First-principles data

crystal  symmetry  system  measured  functional  remark  result
Li2ZnSiS2Se2  C2  -  -  DFT-HSE06  -  D_calc 3.293 g/cm³; average nearest-neighbor distance ⟨dNN⟩ 2.271 Å; unit-cell edge length a 12.65 Å; cell length b 5.380 Å; c 5.358 Å; conventional unit cell angle β 114.3 °
LaNiAl4Ge2  R-3m  +2% biaxial strain in the (0001) plane  -  WC  -  calculated bandgap energy 0.00 eV
ZnAgYLa  F-43m  -  -  DFT-HSE06  without LO-TO splitting  highest phonon wavenumber at q = 0 (without LO–TO splitting) 127 cm⁻¹
Al2Au2Sr  I4/mmm  -  -  DFT-r2SCAN  -  phonon-limited basal-plane resistivity at 300 K 13.39 μΩ cm; c-axis ρe-ph at 300 K 28.04 μΩ cm; electron-phonon coupling constant λ 0.504; mean free path le of conduction electrons at 300 K 7.688 nm
Pt4CrV  Pmmm  -3% uniaxial strain along [010]  -  PBEsol+SOC  -  DOS within ~0.2 eV of EF 0.892 states/eV per atom; largest local magnetic moment (spin contribution) 1.790 Bohr magnetons; magnitude of the largest atomic orbital magnetic moment 0.073 Bohr magnetons
Zn2MgHgSeTe3  Pm  -  -  r²SCAN+D4+SOC  -  hole effective mass (harmonic mean over directions) 0.179 m₀; mixing enthalpy with respect to Amm2 HgZn3SeTe3 and Amm2 HgMg3SeTe3 17.49 meV atom⁻¹
NiCoYLaSe6  R3  -  -  DFT-HSE06  -  DOS within ~0.4 eV of EF 0.349 states/eV per atom; largest normal-mode wavenumber at the simulation cell's Brillouin-zone center 228.2 cm⁻¹; mixing enthalpy with respect to R-3 La2CoNiSe6 and R-3 Y2CoNiSe6 8.861 meV atom⁻¹
Ru3NbSi2  P4/mmm  -  -  DFT-HSE06  -  DOS within ~0.2 eV of EF 0.415 states/eV per atom
GaAl4N5  Imm2  -  -  DFT-PBEsol  -  static dielectric constant κ 8.9
SnGe3C6  I-4m2  -  -  GFN1-xTB (tight binding)  -  Debye temperature from elastic wave velocities 645.0 K
CoIn  Pm-3m  on the lattice of RhIn  -  DFT (LDA)  -  magnetization M 0.18 μ_B/atom
wolframite-type WMgO4  P2/c  -0.8% biaxial strain in the (001) plane  -  DFT-PBEsol  -  energy difference ΔE with respect to the unstrained lattice 1.138 meV atom⁻¹; average in-plane stress (tensile positive) -2.121 GPa
Zn2Zr  P6_3/mmc  -  Zn2Zr (Fd-3m): formation enthalpy -148 kJ/mol (298 K)  vdW-DF3-opt2  -  formation enthalpy -0.26 eV atom⁻¹
VCa3O4  P2/c  -  -  DFT-r2SCAN  -  formation enthalpy -2.94 eV atom⁻¹
chalcopyrite InCuSe2  I-42d  at 1 GPa  InCuSe2 (I-42d) at ambient pressure: highest zone-centre phonon 212 cm⁻¹ (unpolarised far-infrared reflectivity)  DFT-r2SCAN  without LO-TO splitting  highest phonon wavenumber at q = 0 (without LO–TO splitting) 216 cm⁻¹
Al2Cu2Rh  P3m1  -  -  AM05  -  V/N 14.2 Å³ per atom
Ga2Ca3O6  I4/mmm  at 9 GPa  -  DFT-r2SCAN  doubtful: two programs disagree under PBEsol  birefringence Δn (ne − no) -0.030
Pb4S2SeTe  P4mm  +4.5% uniaxial strain along [100], other dimensions held  -  PET-OMAD-S (machine-learned potential)  -  energy difference ΔE with respect to the unstrained lattice 12.71 meV atom⁻¹; uniaxial stress (tension positive) 3.057 GPa
Ta4C2SiGe  P-6m2  -  -  rSCAN  -  DOS within ~0.2 eV of EF 0.302 states/eV per atom
InPdBaSi2  I4mm  -  -  DFT-PBEsol  -  bulk modulus K 77 GPa
NiRhCaSi2  I-4m2  +2.4% uniaxial strain along [110], other dimensions held  -  DFT-r2SCAN  -  min. optical phonon freq. at Γ (imag. as negative) 168.6 cm⁻¹
Ga2IrCu  Fm-3m  -  -  r²SCAN+rVV10  -  DOS within ~0.2 eV of EF 0.376 states/eV per atom; average vF 8.408 10⁵ m/s
Zn4WTi  F-43m  -  -  HSE12  -  calculated bandgap energy 0.00 eV
α-SnSe  Pnma  -  smallest direct gap 1.07 eV (orthorhombic (GeS-type, Pnma), single crystal, 20 K, photoreflectance)  DFT-HSE06  -  calculated lowest direct bandgap 1.335 eV
PtPd2MnO6  Cmmm  -  -  MACE-MPA-0 (machine-learned potential)  doubtful: the cell and its end members may not have kept one structure  mixing enthalpy with respect to Cmmm MnPt3O6 and Cmmm MnPd3O6 0.279 meV atom⁻¹
Hf2CaSrN4  P4mm  +0.8% biaxial strain in the (001) plane  -  DFT-r2SCAN  -  V/N 16.3 Å³ per atom
SnAl2ZnO6  R3  -  -  rigid-ion Morse (force field)  -  min. optical phonon freq. at Γ (imag. as negative) 175.8 cm⁻¹
Zn2GaLa2Ge  P-6m2  -  -  HSEsol+SOC  -  DOS within ~0.2 eV of EF 0.763 states/eV per atom
SnSi2Ge2  Cm  -  -  DFT-PBEsol  -  min. optical phonon freq. at Γ (imag. as negative) 52.50 cm⁻¹
Bi2SbAsSe2Te4  Pm  -  -  rVV10  doubtful: the gap is so narrow that the bands may be inverted  average electron effective mass 0.22 m₀
SnAlZr6  P4/mmm  -  -  DFT-PBEsol  -  V/N 20.9 Å³ per atom
SrBa3N4Cl2  P1  -  -  rev-vdW-DF2  doubtful: it includes the strain energy of another functional's geometry  formation enthalpy -1.40 eV atom⁻¹